Simulation summary

DFT (LDA) predicts that GaAlSb2 (space group P-4m2) (+2.25% biaxial strain in the (001) plane) has a volume of 28.7 Å³ per atom.
DFT-r2SCAN gives WTiC2 (space group P-6m2) an e-ph resistivity at 300 K (I ∥ ab) of 64.19 uOhm cm, a c-axis electron-phonon resistivity at 300 K of 120.9 uOhm cm, an EPC constant λ of 0.915 and a mean free path of electrons at 300 K of 1.908 nm.
DFT-PBEsol gives WMoRhAl5 (space group P4/mmm) a D(E) averaged from about 0.2 eV below to about 0.2 eV above EF of 0.718 states/eV per atom, a Voigt–Reuss–Hill shear modulus of 67.98 GPa, an aggregate Young's modulus Y (VRH) of 179.6 GPa, a c11 of 226.7 GPa, a c12 of 159.4 GPa and a c13 of 121.9 GPa.
DFT (LDA) gives CsI (space group Fm-3m) a volume of 51.6 Å³ per atom. Measurements on CsI (Pm-3m) find a volume of 47.62 Å³/atom (diffraction).
DFT-r2SCAN gives GaBAs2 (space group P-4m2) (+1.2% biaxial strain in the (001) plane) a volume of 18.3 Å³ per atom.
DFT-PBEsol gives TiCuAl2 (space group P4/mmm) a ρ(300 K) of 18.9 uOhm cm.
DFT-PBEsol gives zinc-blende ZnS (+2.4% biaxial strain in the (001) plane) a B0 of 74 GPa. In experiments on unstrained ZnS (zincblende, F-43m), the bulk modulus is 77 GPa (low-temperature limit).
PET-MAD-S 1.6+D3(BJ) (machine-learned potential) predicts that α-AlF3 (space group R-3c) (at 5 GPa) has a lowest q = 0 optical phonon frequency ν_opt (minus sign if imaginary) of 195.7 cm⁻¹, an orientation-averaged phonon thermal conductivity at 300 K of 26.59 W/(m·K), a κph(300 K) perpendicular to the c axis of 22.02 W/(m·K), a lattice thermal conductivity κL along c at 300 K of 35.74 W/(m·K) and a mean κ_lat of the monoisotopic crystal at T = 300 K of 26.59 W/(m·K). Experiment gives AlF3 (phase not stated) a thermal conductivity of 0.31 W/(m K) (cross-plane, 0.194-0.544 um film on sapphire).
DFT-PBE gives zinc-blende aluminium phosphide (+2% biaxial strain in the (001) plane) a volume of 21.3 Å³ per atom.
DFT (LDA) gives chalcopyrite lithium indium telluride (space group I-42d) a volume of 31.1 Å³ per atom.
PET-OMAD-S (machine-learned potential) predicts that MgAgAs-type LuNiSb has a volume of 19.9 Å³ per atom. Experiment gives it a volume of 20.04 Å³/atom (diffraction).
PET-OMAD-S (machine-learned potential) predicts that Ta3V (space group Fm-3m) has a Voigt–Reuss–Hill shear modulus of 23.07 GPa, an aggregate Young's modulus Y (VRH) of 66.25 GPa, a max. Γ phonon freq. (computed cell) of 200.8 cm⁻¹, a mixing energy relative to V and Ta in the Im-3m structure of 44.07 meV/atom, a VRH Poisson's ratio of 0.436 and a longitudinal sound speed in the polycrystalline material of 3.686 km s⁻¹.